crystal, space group, functional, result, measured
Ba3Al2F12, P-4m2, DFT (r2SCAN), total magnetic moment per atom 0.0 Bohr magnetons per atom, -
CuNi3O4, P4/mmm, DFT (r2SCAN), crystal density 6.93 g cm⁻³; cohesion energy 4.66 eV atom⁻¹; density of states at the Fermi energy 0.177 per eV per atom, -
MnFe6PtN2, I4/mmm, DFT (r2SCAN), maximum magnetic moment on an individual atom 3.12 μ_B; μ0M 2.11 T; absolute value of the spin polarization at EF 65 %; min(E_non-FM) − EFM 20 meV per magnetic atom, -
FeCoB, P4/mbm, DFT (r2SCAN), theoretical bandgap energy 0.0 eV, -
Sr2Mn3FeAs4, P3m1, DFT (PBE), theoretical bandgap energy 0.0 eV, -
Mn3SiH, P4mm, DFT (r2SCAN), V/N 10 A^3/atom, -
Ca2Mg3FeAs4, P3m1, DFT (r2SCAN), crystal density 3.75 g cm⁻³; cohesion energy 3.49 eV atom⁻¹, -
rock-salt MnO, -, r2SCAN+U, theoretical bandgap energy 2.1 eV, band gap = 3.6 eV